InAl2P2As (space group P3m1), (11-20) surface, 4.0 Å film; HSEsol; theoretical smallest direct gap: 2.831 eV
Ti₂GaAs₃ (space group #187), point defect Cd(Ga), 1 in every 4 substituted; MACE-MPA-0 (machine-learned potential); substitution energy: 0.1 eV
Mo₂SeS₃, two-dimensional crystal; PBE (remark: doubtful: it includes the strain energy of another functional's geometry); energy of mixing from MoS2 and MoSe2 as such sheets: 1.706 meV/atom
GaAlO3 (space group R32), Hg substituting for Al, 1 in 8; WC; theoretical widest gap near the Fermi level: 2.684 eV; theoretical gap between filled and empty levels: 0.000 eV; vs observed: GaAlO3 (alloy, R-3c): band gap 6.45 eV (film, XPS energy-loss onset)
TiZrCN (space group P4/mmm), (110) surface, 6.7 Å film; r2SCAN; work function: 2.9 eV
SnSiGe₂ (space group #8); LDA; volume: 24 Å³ per atom
CdZnNCl (space group R3m), (11-20) surface, 3.5 Å film; PBEsol; surface energy: 0.4 J/m²
SnBiSbTe4 (space group R3m); LDA; formation energy: -0.2 eV per atom
Ti₄Mo₄C₅ (space group #8), point defect Mg(Ti) (site 2 of 3), 1 in every 8 substituted; PET-OMAD-S (machine-learned potential); substitution energy: 1.9 eV
CoNiBr₄ (space group #12), two-dimensional crystal, 1-layer; rev-vdW-DF2 (remark: doubtful: the cells may be in different spin or electronic states, so their differences needn't come from the stated change); largest spin moment on one atom: 2.415 μB
chromium silicon tritelluride (space group #148), two-dimensional crystal, 1-layer; r²SCAN+rVV10; electron effective mass: 0.36 electron masses
CoCu₂ (space group #225); MEAM (force field); lowest optical phonon at the zone centre (negative if imaginary): 226.1 cm⁻¹
Te₂S (space group #5); PBE+D3(BJ); bulk modulus: 33 GPa
CsRbSn₄Cl₅Br₅ (space group #1); PET-OMat-S (machine-learned potential); transverse speed of sound in a polycrystal: 1.051 km/s; elastic Debye temperature: 105.7 K
Ti2CTe2 (space group I4/mmm), sheet, 2 layers; rev-vdW-DF2; work function: 4.7 eV
Zr₂NbMoC₄ (space group #12), (010)-oriented surface, film thickness 6.4 Å; PBE; density of states within about 0.2 eV of the Fermi level: 0.424 states/eV per atom